r2SCAN predicts that In2AlN2Sb [P3m1] (remark: without LO-TO splitting) has a maximum zone-center phonon frequency (no LO-TO splitting) of 604 cm⁻¹.
HSE06 gives baddeleyite TiO2 (+1.5% equibiaxial strain in (001)) (remark: without LO-TO splitting) a maximum zone-center phonon frequency (no LO-TO splitting) of 803 cm⁻¹. When unstrained TiO2 (rutile, P42/mnm) is measured, the highest zone-centre phonon is 826 cm⁻¹ (single crystal, B2g mode).
PBEsol gives Na2Sn2O5 [C2/m] (remark: without LO-TO splitting) a maximum zone-center phonon frequency (no LO-TO splitting) of 812 cm⁻¹.
HSE06 gives SnCs2Se3 [Cmcm] (remark: without LO-TO splitting) a maximum zone-center phonon frequency (no LO-TO splitting) of 250 cm⁻¹.
r2SCAN predicts that SnCu4GeS6 [Cm] ((100) plane strained biaxially by +3%, remaining dimensions unchanged) (remark: without LO-TO splitting) has a maximum zone-center phonon frequency (no LO-TO splitting) of 344 cm⁻¹.
PET-OMAD-S (machine-learned potential) gives Cd2AgGaTe4 [I-42m] (remark: without LO-TO splitting) a maximum zone-center phonon frequency (no LO-TO splitting) of 195 cm⁻¹.
r2SCAN predicts that LuLi2O6I [R-3] (P = 8 GPa) (remark: without LO-TO splitting) has a maximum zone-center phonon frequency (no LO-TO splitting) of 801 cm⁻¹.
PET-OMat-S (machine-learned potential) predicts that V4MoHf [F-43m] (remark: without LO-TO splitting) has a maximum zone-center phonon frequency (no LO-TO splitting) of 338 cm⁻¹.
MACE-MPA-0 (machine-learned potential) gives CuNiHf [I4mm] (remark: without LO-TO splitting) a maximum zone-center phonon frequency (no LO-TO splitting) of 205 cm⁻¹.
r2SCAN gives BeHF [I212121] ((100) plane strained biaxially by -3%, remaining dimensions unchanged) (remark: without LO-TO splitting) a maximum zone-center phonon frequency (no LO-TO splitting) of 2054 cm⁻¹.
PBEsol gives LuPd2Sn [Fm-3m] (remark: without LO-TO splitting) a maximum zone-center phonon frequency (no LO-TO splitting) of 137 cm⁻¹.
PBEsol gives Zn2CuPd [P4/mmm] (remark: without LO-TO splitting) a maximum zone-center phonon frequency (no LO-TO splitting) of 224 cm⁻¹.
HSE12 gives InBa5 [P4/mmm] ((100) plane strained biaxially by +2.4%, remaining dimensions unchanged) (remark: without LO-TO splitting) a maximum zone-center phonon frequency (no LO-TO splitting) of 75 cm⁻¹.
r2SCAN gives Ca2SrP2 [P-3m1] (remark: without LO-TO splitting) a maximum zone-center phonon frequency (no LO-TO splitting) of 266 cm⁻¹.
LDA gives rock-salt GaTe (+0.75% equibiaxial strain in (001)) (remark: without LO-TO splitting) a maximum zone-center phonon frequency (no LO-TO splitting) of 102 cm⁻¹. In experiments on unstrained GaTe (monoclinic, C2/m), the highest zone-centre phonon is 283.8 cm⁻¹ (angle-resolved polarized Raman).
Stillinger-Weber (force field) gives Zn4CdSe4Te [R3m] (P = 1.5 GPa) (remark: without LO-TO splitting) a maximum zone-center phonon frequency (no LO-TO splitting) of 333 cm⁻¹.
r2SCAN gives BaAlBO3F2 [P63/m] (remark: without LO-TO splitting) a maximum zone-center phonon frequency (no LO-TO splitting) of 1290 cm⁻¹.
PBEsol gives GaMgY [P63mc] (P = 4 GPa) (remark: without LO-TO splitting) a maximum zone-center phonon frequency (no LO-TO splitting) of 320 cm⁻¹.
PET-OMat-S (machine-learned potential) gives VW2MoSi8 [Cmmm] (remark: without LO-TO splitting) a maximum zone-center phonon frequency (no LO-TO splitting) of 428 cm⁻¹.
PBEsol gives Ag2Ta [Cmcm] (remark: without LO-TO splitting) a maximum zone-center phonon frequency (no LO-TO splitting) of 185 cm⁻¹.
r2SCAN gives BiAgOTe [P4/nmm] (+0.75% shear deformation between [001] and [110]) (remark: without LO-TO splitting) a maximum zone-center phonon frequency (no LO-TO splitting) of 374 cm⁻¹.
SOGGA predicts that chalcopyrite-type SnZnSb2 (remark: without LO-TO splitting) has a maximum zone-center phonon frequency (no LO-TO splitting) of 206 cm⁻¹.
rVV10 predicts that Sb2S3 [P21/c] (-1.6% equibiaxial strain in (010)) (remark: without LO-TO splitting) has a maximum zone-center phonon frequency (no LO-TO splitting) of 320 cm⁻¹.
HSE06 predicts that Mg2SrK2S4 [C2/m] (remark: without LO-TO splitting) has a maximum zone-center phonon frequency (no LO-TO splitting) of 403 cm⁻¹.
EAM (force field) predicts that PtTa7 [I4/mmm] (-1.5% [100] uniaxial strain, lateral dimensions fixed) (remark: without LO-TO splitting) has a maximum zone-center phonon frequency (no LO-TO splitting) of 164 cm⁻¹.
r2SCAN gives ZrGeO4 [Cmmm] (remark: without LO-TO splitting) a maximum zone-center phonon frequency (no LO-TO splitting) of 805 cm⁻¹. In experiments on ZrGeO4 (I41/a), the highest zone-centre phonon is 802 cm⁻¹ (powder, Raman spectroscopy).
PBEsol gives CuLiSc4 [Cmmm] (remark: without LO-TO splitting) a maximum zone-center phonon frequency (no LO-TO splitting) of 383 cm⁻¹.
GFN1-xTB (tight binding) gives SnSiGe2 [Pm] (+2% [010] uniaxial strain) (remark: without LO-TO splitting) a maximum zone-center phonon frequency (no LO-TO splitting) of 367 cm⁻¹.
MACE-MPA-0+D3(BJ) (machine-learned potential) predicts that Ga5InAs6 [P3m1] (remark: without LO-TO splitting) has a maximum zone-center phonon frequency (no LO-TO splitting) of 259 cm⁻¹.
PET-MAD-S 1.6 (machine-learned potential) predicts that AuLiP2 [C2/m] (remark: without LO-TO splitting) has a maximum zone-center phonon frequency (no LO-TO splitting) of 469 cm⁻¹.
PBEsol gives WMnSr2O6 [I4/m] (remark: not the ground state; without LO-TO splitting) a maximum zone-center phonon frequency (no LO-TO splitting) of 662 cm⁻¹. Experiment gives WMnSr2O6 (P21/c) a highest zone-centre phonon of 830 cm⁻¹ (powder, Raman).
PBEsol predicts that SrSnF6 [P312] (+3.6% shear strain between [11-20] and [1-100]) (remark: without LO-TO splitting) has a maximum zone-center phonon frequency (no LO-TO splitting) of 570 cm⁻¹.